Calculated properties

Compound  Symmetry  System  Theory  Remark  Result  lab value
SrLaZnSbO$_6$  F-43m, No. 216  -  MACE-MPA-0+D3(BJ) (machine-learned potential)  -  volume 12.8 Å^3/atom  -
BaHfGe$_2$Cl  Cc, No. 9  -1.2% uniaxial strain along [100]  r²SCAN  -  volume 26.4 Å^3/atom  -
Al$_5$GaSb$_6$ (aluminum gallium antimonide)  P31m, No. 157  -  optB88-vdW  doubtful: it includes the strain energy of another functional's geometry  E$_{form}$ -0.25 eV atom⁻¹  -
InP (indium phosphide)  -  -1% biaxial strain in the (001) plane  Vashishta (force field)  without LO-TO splitting  maximum zone-center phonon frequency (no LO-TO splitting) 328 cm^-1  unstrained InP (zinc blende (B3), F-43m): highest zone-centre phonon 306.9 cm⁻¹ (confocal micro-Raman)
rock-salt VC  Fm-3m, No. 225  at 6 GPa  GGA-PBEsol  -  calculated bandgap energy 0.00 eV  VC (NaCl type, Fm-3m) at ambient pressure: band gap 0 eV (a metal, no gap)
SrHfO3  P4/mbm  -3% biaxial strain in the (110) plane  PET-OMAD-S (machine-learned potential)  without LO-TO splitting  maximum zone-center phonon frequency (no LO-TO splitting) 827 cm^-1  -
Li$_2$HOCl  Pnma, No. 62  +1.2% biaxial strain in the (001) plane  GGA-PBE  -  calculated smallest direct gap 5.534 eV  -
NiAs-type MoN  P63/mmc  -0.5% biaxial strain in the (0001) plane  LDA  -  DOS within ~0.2 eV of E$_F$ 0.465 states/eV per atom; mean magnitude of the group velocity on the Fermi surface 6.997 10⁵ m/s  -
Heusler FeCo$_2$Ge  -  -  GGA-PBE  -  a 5.735 angstrom; volumetric mass density 8.674 g/cm³; mean NN distance 2.483 angstrom; minimum first-shell coordination distance d$_{min}$ of Ge 2.483 angstrom; maximum first-shell bond length around germanium 2.483 angstrom  a = 5.738 Å (298 K)
PtPdTeSe$_3$  Pc, No. 7  -  optB88-vdW  doubtful: it relaxed to a cell whose proportions differ from the given one's by over 8%  E$_{form}$ -0.21 eV atom⁻¹  -
LiCrTe$_2$ (lithium chromium telluride)  P-3m1, No. 164  -  vdW-DF-cx  -  E$_{form}$ -0.48 eV atom⁻¹  -
CaF2-type NiSi$_2$  -  -  GGA-PBE  without LO-TO splitting  maximum zone-center phonon frequency (no LO-TO splitting) 312 cm^-1  -
Pd$_2$Ge (palladium germanide)  P6$_3$/mmc, No. 194  on the lattice of Ni2Ge  GGA-PBEsol  -  DOS within ~0.2 eV of E$_F$ 0.330 states/eV per atom  -
ordered W$_{0.25}$Mo$_{0.75}$S$_{0.25}$Se$_{1.75}$  -  two-dimensional structure  GGA-PBE  -  CBM effective mass 0.50 m0  -
TaN (tantalum nitride)  P6$_3$mc, No. 186  -  GGA-PBE  -  DOS within ~0.2 eV of E$_F$ 0.211 states/eV per atom  -
CsTlF$_3$ (cesium thallium fluoride)  Fm-3m, No. 225  +2% biaxial strain in the (001) plane  PET-MAD-S 1.6 (machine-learned potential)  -  volume 22.6 Å^3/atom  -
Lu$_2$MnGeTe$_5$  P3m1, No. 156  -  LDA  -  largest atomic spin magnetic moment 4.038 μB  -
TiO$_2$(B)  C2/m, No. 12  +1.5% uniaxial strain along [010]  GGA-PBEsol  -  CBM effective mass 2.21 m0  unstrained TiO2 (anatase, I41/amd): electron mass 1 m_e (single crystal)
cubic SnTiO$_3$  -  -  r²SCAN+rVV10  doubtful  CBM effective mass 0.69 m0  -
HfPtS$_4$ (hafnium platinum sulfide)  P2/m, No. 10  -3.6% biaxial strain in the (100) plane  PBE0@PBE  -  calculated smallest direct gap 2.171 eV  -
ordered Tl$_2$CTe$_{0.5}$Se$_{0.25}$S$_{0.25}$  R3m, No. 160  -1% biaxial strain in the (11-20) plane  HSE06  doubtful: it includes the strain energy of another functional's geometry  strain energy E$_s$ -5.401 meV per atom  -
ZnSiN$_2$  P3m1, No. 156  at 3 GPa  HSE06  -  calculated bandgap energy 1.94 eV  -
W3MoSi8  C2/m  -1.5% uniaxial strain along [010]  GGA-PBEsol  -  a 12.43 angstrom; lattice constant b 3.152 angstrom; length of lattice vector c 8.469 angstrom; volumetric mass density 9.117 g/cm³; mean NN distance 2.593 angstrom; minimum first-shell coordination distance d$_{min}$ of Si 2.588 angstrom  -
YAgV$_2$O$_6$ (yttrium silver vanadium oxide)  Pmn2$_1$, No. 31  -  r²SCAN  -  largest atomic spin magnetic moment 0.990 μB  -
1T-PdTe$_2$  -  -2% biaxial strain in the (0001) plane  GGA-PBEsol  -  lowest zone-center optical phonon frequency (negative if imaginary) 85.74 cm^-1  -
L12 AuCu3  Pm-3m  -  PW91  -  volume 13.7 Å^3/atom  volume 13.08 Å³/atom (diffraction)
MoSSe  -  two-dimensional structure, +2.4% uniaxial strain along a shortest lattice vector  HSE06  doubtful  electron affinity χ 3.81 eV  -
ordered MnP$_{0.5}$As$_{0.5}$  Pmc2$_1$, No. 26  +1.5% biaxial strain in the (001) plane  LAK  -  net magnetization 1.24 μ_B/atom  -
ordered Sn$_{0.1}$Si$_{0.4}$Ge$_{0.5}$  Cm, No. 8  -  GGA-PBE  -  directional harmonic mean hole mass ⟨1/m$_h$*⟩⁻¹ 0.093 m0  -
TiBr$_2$ (titanium bromide)  -  two-dimensional structure, on the lattice of ZrBr2  HSE06  -  calculated bandgap energy 0.77 eV  -
GeScGaTe4  I-4m2  -  PET-MAD-S 1.6 (machine-learned potential)  without LO-TO splitting  maximum zone-center phonon frequency (no LO-TO splitting) 219 cm^-1  -
P  -  two-dimensional structure  GGA-PBEsol  -  electron affinity χ 4.22 eV  -